{"formula": "NaCrTiO4", "sg": "P2/m", "xc": "LDA", "maximum local magnetic moment [Bohr magnetons]": 2.12, "Js [T]": 0.00, "E(lowest non-FM order) − E(FM) [meV per magnetic atom]": -49}
{"formula": "RbCsI2", "sg": "R-3m", "xc": "HSE", "computed band-gap energy [eV]": 4.94}
{"formula": "rock-salt calcium telluride", "sg": "Fm-3m", "xc": "GGA-PBE", "V/N [Å³/atom]": 32.7, "experiment": "volume 31.93 Å³/atom (diffraction)"}
{"formula": "YThW2N6", "sg": "I-42m", "xc": "r²SCAN", "E_form [eV atom⁻¹]": -1.23}
{"formula": "Rb2KBF6", "sg": "Fm-3m", "xc": "HSE", "computed smallest direct band-gap energy Eg,dir [eV]": 8.86}
{"formula": "thallium lead trichloride", "sg": "Cmcm", "xc": "r2SCAN+rVV10", "ρ [g cm⁻³]": 5.74, "ΔE vs. competing phases [meV atom⁻¹]": 32, "energy of cohesion [eV atom⁻¹]": 3.22}
{"formula": "Na2CrTe2", "sg": "C2/m", "xc": "r2SCAN+rVV10", "V/N [Å³/atom]": 28.5}
{"formula": "Y2NaRbTe4", "sg": "R-3m", "xc": "r²SCAN", "magnetization M [μ_B/atom]": 0.00}
{"formula": "Ga3V2", "sg": "P4/m", "xc": "r²SCAN", "E_form [eV atom⁻¹]": -0.20}
{"formula": "Mg2ZrBr6", "sg": "P3m1", "xc": "rev-vdW-DF2", "V/N [Å³/atom]": 25.8}
{"formula": "LaSrRbI6", "sg": "P312", "xc": "HSE", "computed smallest direct band-gap energy Eg,dir [eV]": 4.53}
{"formula": "Sn3In3U2", "sg": "Pmmm", "xc": "r²SCAN", "magnetization M [μ_B/atom]": 0.00}
{"formula": "Fe2CuNa2O6", "sg": "P1", "xc": "r²SCAN", "ρ [g cm⁻³]": 4.36, "ΔE vs. competing phases [meV atom⁻¹]": 69, "energy of cohesion [eV atom⁻¹]": 4.35}
{"formula": "CsRu(AsO4)2", "sg": "C2/m", "xc": "r²SCAN", "E_form [eV atom⁻¹]": -1.35}
{"formula": "MgSrH4", "sg": "Cmc21", "xc": "HSE", "computed smallest direct band-gap energy Eg,dir [eV]": 4.26}
{"formula": "Rb2Zr(BO3)2", "sg": "R-3m", "xc": "r2SCAN+rVV10", "E_form [eV atom⁻¹]": -2.87}